{"formula": "RuIr₅", "sg": "#65", "xc": "r2SCAN", "DOS within ~0.4 eV of EF [states/eV per atom]": 0.845}
{"formula": "Ga₂AlAs₃", "sg": "#146", "case": "Vac_As⁰ (site 3 of 4), 48-atom supercell, elemental reference states", "xc": "r2SCAN", "formation enthalpy [eV]": 3.88}
{"formula": "LaGd₃Cd₁₂", "sg": "#187", "xc": "MACE-MPA-0 (machine-learned potential)", "formation energy per atom [eV/atom]": -0.30}
{"formula": "Ta₂IrNi₈", "sg": "#12", "xc": "MACE-MPA-0 (machine-learned potential)", "cell volume per atom [Å³ per atom]": 12.4}
{"formula": "ScInAlN₃", "sg": "#10", "case": "Si_Al, sublattice concentration 1/4", "xc": "HSE06", "remark": "doubtful: it includes the strain energy of another functional's geometry", "substitution energy E_sub [eV]": 2.36}
{"formula": "La₂YScO₆", "sg": "#6", "case": "Vac_La⁰ (site 2 of 2), 30-atom supercell, elemental reference states", "xc": "SevenNet-l3i5+D3(BJ) (machine-learned potential)", "formation enthalpy [eV]": 10.75}
{"formula": "Cu₂In₂S₃Te", "sg": "#5", "xc": "r2SCAN", "calculated largest Eg near the Fermi energy [eV]": 0.337, "calculated E_LUMO − E_HOMO [eV]": 0.337}
{"formula": "WMo₄Ge₁₀", "sg": "#69", "case": "(0 0 1) surface plane, t_film = 11.7 Å", "xc": "HSE06", "remark": "doubtful: it includes the strain energy of another functional's geometry", "surface energy σ [J/m2]": 2.06}
{"formula": "MnGeO₃", "sg": "#15", "xc": "HSE06", "remark": "not the ground state", "calculated largest Eg near the Fermi energy [eV]": 2.244, "calculated E_LUMO − E_HOMO [eV]": 2.244, "maximum site-projected spin moment [μB]": 4.420, "observed": "ordered moment = 4.29 μB (for Mn, 4 K, neutron powder diffraction)"}
{"formula": "ZnWO₄", "sg": "#13", "xc": "HLE16", "calculated largest Eg near the Fermi energy [eV]": 2.896, "calculated E_LUMO − E_HOMO [eV]": 2.896}
{"formula": "Zn₇Al", "sg": "#225", "xc": "HISS", "DOS within ~0.4 eV of EF [states/eV per atom]": 0.263}
{"formula": "Pb₇S₅Se₂", "sg": "#2", "case": "(0 1 0) surface plane, t_film = 8.5 Å", "xc": "WC", "VBM depth below vacuum [eV]": 4.40}
{"formula": "PdAu₂Sn₂", "sg": "#15", "case": "(0 0 1) surface plane, t_film = 9.8 Å", "xc": "PBEsol", "surface energy σ [J/m2]": 0.92}
{"formula": "MnCo₄Ni₈", "sg": "#12", "xc": "r2SCAN", "DOS within ~0.4 eV of EF [states/eV per atom]": 0.923, "near-EF spin polarization [%]": -67.58, "maximum site-projected spin moment [μB]": 3.485}
{"formula": "CoNiInSb", "sg": "#4", "case": "(1 0 0) surface plane, t_film = 9.7 Å", "xc": "HSE12s", "DOS within ~0.2 eV of EF [states/eV per atom]": 0.304}
{"formula": "La₂Sc₂Ge₂N", "sg": "#139", "case": "(1 0 0) surface plane, t_film = 10.9 Å", "xc": "r2SCAN+SOC", "remark": "doubtful: it includes the strain energy of another functional's geometry", "surface energy σ [J/m2]": 1.37}